First-principles data

- InPbTeF (P4/nmm): SevenNet-l3i5 (machine-learned potential) formation energy per atom -1.0 eV/atom
- Cu2InSeS2 (Cc): PET-OMAD-S (machine-learned potential) formation energy per atom -0.4 eV/atom
- cubic NbWMo₂ (Fm-3m, No. 225): HSE06 (remark: doubtful: it includes the strain energy of another functional's geometry) formation energy per atom -0.1 eV/atom
- tetragonal LaIr₂GaSi (I4mm, No. 107): HSE06 formation energy per atom -1.1 eV/atom
- cubic VF₃Cl (Pm-3m, No. 221): LDA (remark: doubtful) formation energy per atom -2.1 eV/atom
- tetragonal Sr₂Pt₃LiSb₄ (P-4m2, No. 115): r2SCAN+SOC formation energy per atom -0.9 eV/atom
- tetragonal Hg₅CrNi₂O₈ (P4/mmm, No. 123): HSE06 (remark: doubtful: it includes the strain energy of another functional's geometry) formation energy per atom -0.5 eV/atom
- tetragonal La₂Li₃AlGe₄ (P-4m2, No. 115): HSE06 (remark: doubtful: it includes the strain energy of another functional's geometry) formation energy per atom -0.7 eV/atom
- monoclinic V₂Sn₂S₅Se₃ (Pm, No. 6): LDA (remark: doubtful: it includes the strain energy of another functional's geometry) formation energy per atom -0.6 eV/atom
- trigonal AsS₂ (P-3m1, No. 164): PET-MAD-S 1.6 (machine-learned potential) (remark: doubtful: it includes the strain energy of another functional's geometry) formation energy per atom 0.0 eV/atom
- monoclinic FeNi₈Cu₂ (C2/m, No. 12): r2SCAN-L (remark: doubtful: it includes the strain energy of another functional's geometry) formation energy per atom 0.0 eV/atom
- CaIn2SrCl6 (R3): PET-OMAD-S (machine-learned potential) formation energy per atom -1.8 eV/atom
- tetragonal GeBi₂Te₄ (I-4m2, No. 119): r2SCAN+rVV10 formation energy per atom -0.1 eV/atom [experiment: GeBi2Te4 (R-3m): formation enthalpy -149.8 kJ/mol (powder, 298 K, EMF of concentration cells)]
- tetragonal Zr₂FeIr₂CoAl₂ (P-4m2, No. 115): MACE-MPA-0 (machine-learned potential) formation energy per atom -0.7 eV/atom
- Ru3As (Pm-3n): PBEsol formation energy per atom 0.5 eV/atom
- hexagonal U₂NiHgSn₂ (P-6m2, No. 187): HSE06 (remark: doubtful: it includes the strain energy of another functional's geometry) formation energy per atom -0.2 eV/atom